How well do first-principles methods describe Ag3BO3 (R32)?

### Volume
| source | value | notes |
|---|---|---|
| SevenNet-0 (machine-learned potential) | 13.97 Å³/atom | calculated |
| r2SCAN+rVV10 | 13.02 Å³/atom | calculated |
| DFT-PBEsol | 12.83 Å³/atom | calculated |
| WC | 12.8 Å³/atom | calculated |
| DFT (LDA) | 12.43 Å³/atom | calculated |
| PET-OMat-S (machine-learned potential) | 13.95 Å³/atom | calculated |
| DFT-r2SCAN | 13.36 Å³/atom | calculated |
| expt. | 13.59 Å³/atom | diffraction |

### Lattice constant a
| source | value | notes |
|---|---|---|
| DFT-r2SCAN | 10.08 Å | calculated |
| expt. | 9.873 Å | diffraction |

### Lattice constant c
| source | value | notes |
|---|---|---|
| DFT-r2SCAN | 3.181 Å | calculated |
| expt. | 3.381 Å | single crystal, X-ray diffraction |